crystal	symmetry	system	functional	cell volume per atom [Å3/atom]	measured
Cu2CdSiS2Te2	C2	-	DFT-LDA	22.3	-
In4PBiSb2	No. 38	-	HSE06 hybrid DFT	33.3	-
Ca2Zn3O5	No. 166	-	PET-MAD-S 1.6 (machine-learned potential)	11.2	-
tetragonal AgInS2	-	-	HSE06 hybrid DFT	24.8	volume = 24.16 Å³/atom (diffraction)
Ge5Si2C	Cmm2	-	MS-B86bl	19.0	-
CoSi	No. 62	(001)-plane biaxial strain: +2.4%	MACE-MPA-0 (machine-learned potential)	11.9	-
Cu2ZnI4	P-42m	-	PET-OMat-S (machine-learned potential)	31.9	-
BaCa2LaNi	No. 123	-	r2SCAN meta-GGA	37.2	-